DFT results

ordered Mg0.5Zn0.5Y [#225]
functional: MACE-MPA-0 (machine-learned potential)
vL (polycrystal): 4.263 km/s
speed of sound (shear waves, polycrystal): 2.471 km/s
θD^el: 279.0 K

ScAg4Al [F-43m]
functional: SevenNet-0 (machine-learned potential)
vL (polycrystal): 4.233 km/s
speed of sound (shear waves, polycrystal): 1.744 km/s
θD^el: 219.5 K

L12 VPd3
functional: SevenNet-l3i5 (machine-learned potential)
vL (polycrystal): 5.085 km/s
speed of sound (shear waves, polycrystal): 2.533 km/s
θD^el: 343.8 K
measured: VPd3 (I4/mmm): longitudinal speed of sound 5.137 km/s (polycrystal, ultrasonic), transverse speed of sound 2.66 km/s (by ultrasonic measurement, on a polycrystal)

O1 S5 Zn6 [#6]
functional: DFT-PBEsol
vL (polycrystal): 5.421 km/s
speed of sound (shear waves, polycrystal): 2.786 km/s
θD^el: 355.6 K

CaYCuAg [F-43m]
functional: MACE-MPA-0 (machine-learned potential)
vL (polycrystal): 3.972 km/s
speed of sound (shear waves, polycrystal): 2.191 km/s
θD^el: 254.4 K

Ni3 Y1 Zn2 [#65]
functional: DFT-PBEsol
vL (polycrystal): 5.311 km/s
speed of sound (shear waves, polycrystal): 2.816 km/s
θD^el: 387.8 K

Cu3 Li1 Se4 Ti1 [#215]
functional: PET-MAD-S 1.6 (machine-learned potential)
vL (polycrystal): 3.858 km/s
speed of sound (shear waves, polycrystal): 2.019 km/s
θD^el: 244.5 K

Co1 Ni5 [#65]
functional: DFT-PBEsol
vL (polycrystal): 6.407 km/s
speed of sound (shear waves, polycrystal): 3.500 km/s
θD^el: 532.5 K

Fe1 Mo2 Ni1 Ta2 [#12]
functional: DFT-PBEsol
vL (polycrystal): 5.462 km/s
speed of sound (shear waves, polycrystal): 2.741 km/s
θD^el: 375.5 K

ScNbO4 [F-43m]
functional: SevenNet-0+D3(BJ) (machine-learned potential)
vL (polycrystal): 6.604 km/s
speed of sound (shear waves, polycrystal): 2.211 km/s
θD^el: 244.0 K

In2 Mn3 Ti6 Tl1 [#65]
functional: DFT-PBEsol
remark: doubtful: it relaxed to a cell whose proportions differ from the given one's by over 8%
vL (polycrystal): 5.104 km/s
speed of sound (shear waves, polycrystal): 2.625 km/s
θD^el: 349.2 K

Hf1 Ir1 Ru1 Tl1 [#216]
functional: PET-OMAD-S (machine-learned potential)
vL (polycrystal): 4.357 km/s
speed of sound (shear waves, polycrystal): 2.267 km/s
θD^el: 295.1 K